r2SCAN predicts that Cu2Au7 (P-31m) has a V/N of 16.4 Å³/atom. r2SCAN predicts that Au1 Mn1 N1 Ni2 (P4/mmm, tetragonal) has a V/N of 11.6 Å³/atom. r²SCAN+rVV10 predicts that Nd1 Rb1 Se4 Si1 (P2<sub>1</sub>/m, monoclinic) has a V/N of 29.1 Å³/atom. r2SCAN predicts that Al1 F6 Li3 (Pna2<sub>1</sub>, orthorhombic) has a V/N of 9.4 Å³/atom. r²SCAN+rVV10 predicts that Li2 Np1 Te4 Tl2 (C2/m, monoclinic) has a V/N of 30.7 Å³/atom. r²SCAN+rVV10 predicts that Rb3SmDy2S6 (C2/m) has a V/N of 27.3 Å³/atom. Experimentally, CoB (Pnma) has a volume of 7.86 Å³/atom (diffraction). r2SCAN gives CoB (Cmcm) a V/N of 7.6 Å³/atom. r²SCAN+rVV10 predicts that Nb5 Ta1 Te12 (C2/m, monoclinic) has a V/N of 27.4 Å³/atom. r2SCAN gives As2 Cd2 La1 O2 Pu1 (P4mm, tetragonal) a V/N of 20.3 Å³/atom. r2SCAN gives Br1 Cl1 Cs2 F8 (Immm, orthorhombic) a V/N of 19.1 Å³/atom. r²SCAN+rVV10 predicts that B1 Mn1 Y1 (P4/nmm, tetragonal) has a V/N of 16.6 Å³/atom. r²SCAN+rVV10 predicts that Rb2CuTaTe4 (Fddd) has a V/N of 36.1 Å³/atom.